Simulation summary

PBE run on AgSrLaTeO6 (F-43m, No. 216) finished: volume = 14.7 Å³/atom
LDA run on Ni7Al2Ga2 (P-6m2), -3% biaxial strain in the (0001) plane, other dimensions held finished: calculated band gap = 0.00 eV
PBEsol run on ordered W0.5Mo0.5S2, atomically thin sheet finished: ionization potential = 5.88 eV
PBEsol run on Hf4CN2 (I4/mmm) finished: volume = 13.4 Å³/atom
PBEsol run on LiPdGa2 (Fm-3m, No. 225) finished: density of states within about 0.4 eV of the Fermi level = 0.241 states/eV per atom
r²SCAN run on WReS4, sheet finished: work function = 4.42 eV
LDA (VWN) run on ordered Cd0.5Hg0.5S (P3m1, No. 156) finished: calculated band gap = 0.00 eV
PBE0 run on ordered In0.75Al0.25Sb (Pmm2, No. 25), biaxially strained by -1.5% in the (100) plane finished: calculated smallest direct gap = 1.502 eV
PBE run on ReTe2, atomically thin sheet finished: density of states within about 0.2 eV of the Fermi level = 0.722 states/eV per atom
LDA (VWN) run on ordered TiNCl0.5Br0.5 (Pmm2, No. 25) finished: calculated band gap = 0.50 eV
vdW-DF2 run on SnPSe3 (P21/c, No. 14) finished: volume = 29.1 Å³/atom [experiment: volume 25.23 Å³/atom (diffraction)]
SevenNet-0 (machine-learned potential) run on PdNi3Ge4 (Pm, No. 6), uniaxial strain ε = -1.5% along [001] finished: energy relative to the unstrained cell = 0.574 meV/atom, uniaxial stress, positive in tension = -0.855 GPa